DFT results

We ran PBE+D3(BJ) on a 2D slab of ordered MoNbSe1.5Te2.5 and found that its average nearest-neighbor distance is 2.680 angstrom, its vertical height h between the lowest and highest atoms is 10.57 angstrom, its lattice constant a is 3.359 angstrom, its b-axis length is 6.321 angstrom and its mean Nb-site bond distance (CN = 8) is 2.790 angstrom.
We ran PET-OMat-S (machine-learned potential) on trigonal Cd3S2Se in P3m1, no. 156 and found that its cell volume per atom is 27.4 Å3/atom.
We ran PW91 on Ti2CSn MAX phase in P63/mmc (+2.25% shear strain between [0001] and [1-100]) and found that its DOS near EF (about ±0.2 eV) is 0.475 states/eV per atom.
Measurements on BiI (C2/m) find a = 14.386, b = 4.43, c = 10.493 Å (on the paper's own axes). When beta-BiI (+1% (100) biaxial strain) is calculated with r2SCAN+D3(BJ), the lattice constant a is 14.70 angstrom, the b-axis length is 4.422 angstrom, the c lattice constant is 10.71 angstrom, the density is 6.751 g/cm3, the average nearest-neighbor distance is 3.086 angstrom and the minimum distance from I to its nearest neighbors is 3.115 angstrom.
When a 2D slab of ordered W0.5Mo0.5Se2 (uniaxially strained in-plane by +2.25%, normal to a shortest lattice vector) is calculated with DFT (PBE), the in-plane transverse strain is -0.431 %.
When monoclinic ordered W0.5Mo0.5S1.25Se0.75 in Pm, no. 6 is calculated with GLLB-SC, the me* is 0.65 m0.
In the lab, unstrained Ni (fcc, Fm-3m) shows an ordered moment of 0.6 μB (for Ni, 0 K, neutron diffraction). We ran DFT (PBE) on Ni in Fm-3m (+0.75% biaxial strain in the (001) plane) and found that its DOS near EF (about ±0.2 eV) is 1.708 states/eV per atom, its Fermi-surface average of vF is 2.773 10⁵ m/s, its spin polarization around the Fermi energy is -79.93 %, its largest on-site spin moment is 0.669 μB, its total energy per atom referenced to zero strain is 0.906 meV/atom and its average in-plane stress (σxx + σyy)/2 (tensile > 0) is 1.833 GPa.
We ran DFT (PBEsol) on FeCo3 in P4/mmm (+2% biaxial strain in the (001) plane, other dimensions held) and found that its DOS near EF (about ±0.2 eV) is 1.076 states/eV per atom, its Fermi-surface average of vF is 3.216 10⁵ m/s, its spin polarization around the Fermi energy is -65.16 %, its largest on-site spin moment is 2.540 μB, its total energy per atom referenced to zero strain is 12.26 meV/atom and its average in-plane stress (σxx + σyy)/2 (tensile > 0) is 8.784 GPa.
We ran HSEsol on monoclinic ordered In0.5Al0.5N in Cm, no. 8 (Cm-ordered, unlike-pair fraction 54%) (remark: doubtful: it includes the strain energy of another functional's geometry) and found that its configurational energy (P3m1 ordering taken as zero) is -36.05 meV/atom.
When orthorhombic W3N8 in Cmmm, no. 65 (under biaxial strain of +1% in the (100) plane, other dimensions fixed) is calculated with DFT (PBE), the DOS near EF (about ±0.4 eV) is 0.800 states/eV per atom, the total energy per atom referenced to zero strain is 3.855 meV/atom and the average in-plane stress (σxx + σyy)/2 (tensile > 0) is 5.263 GPa.
We ran PBEsol+D3 on monoclinic InSe and found that its cell volume per atom is 25.1 Å3/atom.
When orthorhombic TiRuO4 in Pmn2_1, no. 31 (ε_[001] = -0.75%, uniaxial) is calculated with DFT (PBE), the largest on-site spin moment is 0.129 μB.
We ran MACE-MPA-0 (machine-learned potential) on YAg2 in I4/mmm (+2.25% shear strain between [110] and [001]) and found that its total energy per atom referenced to zero strain is 1.126 meV/atom and its shearing stress is 0.735 GPa.
When hexagonal WBiBr in P-6m2, no. 187 is calculated with PBE+D3(BJ), the ΔEf is 0.43 eV/atom.
When tetragonal LaMnFeGe2 in I-4m2, no. 119 is calculated with DFT (PBE) (remark: doubtful), the cell volume per atom is 18.1 Å3/atom.
When monoclinic BaSnN2C2S2Cl2 in Pm, no. 6 (-0.8% (001) biaxial strain) is calculated with DFT (PBE) (remark: doubtful), the hole effective mass (harmonic mean over directions) is 0.927 m0.
We ran GFN1-xTB (tight binding) on trigonal TaW2MoS8 in P3m1, no. 156 (remark: doubtful: it relaxed to a cell whose proportions differ from the given one's by over 8%) and found that its lowest zone-centre optic mode frequency (negative when imaginary) is 11.82 cm^-1.
We ran PBE+D3(BJ) on hexagonal TaMoS4 in P-6m2, no. 187 (+1.5% [1-100]/[11-20] shear strain) and found that its computed E_gap is 0.00 eV.
When orthorhombic ordered W0.5Mo0.5O3 in Pmm2, no. 25 (ε_[001] = -0.75%, uniaxial) is calculated with SevenNet-l3i5 (machine-learned potential), the cell volume per atom is 14.5 Å3/atom.
We ran HSE06 hybrid DFT on YPbPI2 in P-6m2 and found that its computed lowest direct band-gap energy E_dir is 1.542 eV.
We ran GFN1-xTB (tight binding) on trigonal Bi6TeSe5 in P3m1, no. 156 (+2% (0001) biaxial strain) and found that its total energy per atom referenced to zero strain is 4.517 meV/atom and its average in-plane stress (σxx + σyy)/2 (tensile > 0) is 1.323 GPa.
When orthorhombic KLaHf2O6 in Amm2, no. 38 is calculated with DFT (PBEsol), the me* is 0.62 m0.
We ran DFT (PBE) on monoclinic Ti4PtSi3 in Pm, no. 6 (ε_[001] = +3%, uniaxial) and found that its lattice constant a is 5.063 angstrom, its b-axis length is 3.637 angstrom, its c lattice constant is 6.887 angstrom, its density is 6.164 g/cm3, its average nearest-neighbor distance is 2.504 angstrom and its minimum distance from Pt to its nearest neighbors is 2.425 angstrom.
When ScYN2 in P3m1 (at 3 GPa) is calculated with GW (G₀W₀@PBEsol), the computed E_gap is 2.30 eV.